Simulation summary

| compound | symmetry | system | functional | remark | result | experiment |
|---|---|---|---|---|---|---|
| Fe2CsSb2 | #139 | - | PET-OMat-S (machine-learned potential) | doubtful: it relaxed to a cell whose proportions differ from the given one's by over 8% | cell volume per atom 26 Å^3/atom | volume 24.62 Å³/atom (diffraction) |
| VNb2TaN4 | #25 | at 6 GPa | r2SCAN meta-GGA | - | cell volume per atom 10 Å^3/atom | - |
| Pd5Ti3 | #123 | -1.2% uniaxial strain along [100] | HSE03 | - | DOS within ~0.2 eV of E_F 0.522 states/eV per atom; ΔE vs. the undeformed cell 0.306 meV/atom; applied uniaxial stress (σ > 0 for tension) -0.555 GPa | - |
| TaNaI6 | #12 | +2% biaxial strain in the (010) plane, other dimensions held | PET-MAD-S 1.6+D3(BJ) (machine-learned potential) | - | ΔE vs. the undeformed cell 3.069 meV/atom; average of the two in-plane principal stresses (tension taken as positive) 0.606 GPa | - |
| In3Mg | #221 | - | GW (G0W0 from PBE) | - | DOS within ~0.2 eV of E_F 0.405 states/eV per atom | - |
| NbOBr3 (niobium(V) oxybromide) | #39 | on the lattice of VOBr3 | r2SCAN+D3(BJ) | - | hole effective mass m_h* harmonically averaged over directions 2.240 m_e | - |
| NOCl (nitrogen oxychloride) | #62 | - | HSE06+D3(BJ) | - | cell volume per atom 19 Å^3/atom | - |
| HfTi2Zn2Al2 | C2/m | - | r2SCAN meta-GGA | - | shortest Ti–X distance (X in the first shell) 2.807 Å; longest Ti–X distance (X = first-shell neighbor) 2.938 Å | - |
| CuNaSe | #67 | +2% biaxial strain in the (001) plane | HSE06 hybrid DFT | - | calculated electronic band gap 2.8 eV | - |
| GaAlSr6O2 | #123 | P4/mmm order with 67% unlike pairs | GGA-PBEsol | - | DOS within ~0.4 eV of E_F 0.705 states/eV per atom; E − E(Fm-3m ordering) -0.182 meV/atom | - |
| BiYTl2S4 | #2 | - | PET-OMAD-S (machine-learned potential) | - | speed of sound (shear waves, polycrystal) 1.621 km s⁻¹; Debye temperature (elastic) 185.7 K | - |
| Zr2HfS3Se3 | #8 | - | r2SCAN+D3(BJ) | - | cell volume per atom 24 Å^3/atom | - |
| Mo2Ru3Ni3 | P-6m2 | - | PET-OMat-S (machine-learned potential) | - | elastic stiffness coefficient c44 104.7 GPa; Poisson's ratio (Voigt–Reuss–Hill average) 0.313; polycrystalline P-wave velocity 6.118 km s⁻¹; speed of sound (shear waves, polycrystal) 3.192 km s⁻¹; Debye temperature (elastic) 450.3 K | - |
| Co3ScB2 | #191 | - | GGA-PBEsol | - | cell volume per atom 10 Å^3/atom | volume 10.23 Å³/atom (diffraction) |
| Rb2TeSeS4 | P1 | -1.2% uniaxial strain along [001] | HSE03+SOC | - | calculated direct band gap 1.843 eV | - |
| scheelite-type lutetium orthovanadate | - | -3.6% biaxial strain in the (110) plane, other dimensions held | r2SCAN meta-GGA | - | ΔE vs. the undeformed cell 39.08 meV/atom; average of the two in-plane principal stresses (tension taken as positive) -15.16 GPa | - |
| CaCu2GeSe4 | #121 | - | HSE06 hybrid DFT | - | calculated direct band gap 1.838 eV | - |
| Rb4O8ICl3 | #44 | -2% uniaxial strain along [010] | r2SCAN meta-GGA | - | hole effective mass m_h* harmonically averaged over directions 1.717 m_e; ΔE vs. the undeformed cell 0.838 meV/atom; applied uniaxial stress (σ > 0 for tension) -0.539 GPa | - |
| Y3Lu3Ta2O14 | C2 | - | r2SCAN meta-GGA | - | calculated electronic band gap 3.9 eV | - |
| Cd3Zn3Se5Te | P3m1 | - | GLLB-SC | - | hole effective mass m_h* harmonically averaged over directions 0.298 m_e | - |
| AlInCu2Co2Ti2 | #115 | - | GGA-PBEsol | - | formation enthalpy -0.3 eV/atom | - |
| Cr2IrPO8 | #65 | - | r2SCAN meta-GGA | doubtful | cell volume per atom 9 Å^3/atom | - |
| TaHfScO6 | #163 | -0.75% biaxial strain in the (0001) plane | HSE06+BSE | - | binding energy of the lowest Q = 0 exciton 0.594 eV; excitation energy of the lowest-lying bright excitonic state 4.833 eV; refractive index at 589 nm including excitonic effects 2.248 | - |
| PbCaRb2Br6 | #225 | - | HSE06 hybrid DFT | - | cell volume per atom 40 Å^3/atom | - |
| MgHgSeTe | Pmm2 | - | GGA-PBEsol | - | compression modulus 43 GPa | - |
| AlPd6Ta | #123 | -1% uniaxial strain along [001] | r2SCAN meta-GGA | - | DOS within ~0.2 eV of E_F 0.145 states/eV per atom; ΔE vs. the undeformed cell 0.818 meV/atom; applied uniaxial stress (σ > 0 for tension) -1.690 GPa | - |
| gamma-tungstic oxide | - | +1.5% biaxial strain in the (010) plane | GGA-PBEsol | - | length of lattice vector a 7.757 Å; lattice parameter b 7.486 Å; unit cell dimension c 10.94 Å; theoretical density 6.844 g/cm³; mean nearest-neighbour distance 1.808 Å; shortest W–X distance (X in the first shell) 1.780 Å | WO3 (monoclinic, P21/c): a = 7.297, b = 7.528, c = 7.68 Å (powder, P21/n setting, XRD Rietveld refinement, on the paper's own axes); unstrained WO3 (P21/c): density 7.16 g/cm³ |
| Pd5Co3 | #123 | - | EAM (force field) | - | cell volume per atom 14 Å^3/atom | - |
| GeSb4S7 | #164 | -0.75% biaxial strain in the (0001) plane | HSE06 hybrid DFT | - | CBM effective mass 0.22 m_e | - |
| BiVO3 | R3c | - | r2SCAN meta-GGA | - | net magnetization 0.4 Bohr magnetons per atom | - |
| SnPb5Se6 | #164 | +3% uniaxial strain along [0001], other dimensions held | SG4 | - | calculated electronic band gap 0.0 eV | - |
| C14H24N2NiO15P4 | #15 | -1% biaxial strain in the (001) plane | r2SCAN+rVV10 | - | net magnetization 0.0 Bohr magnetons per atom | - |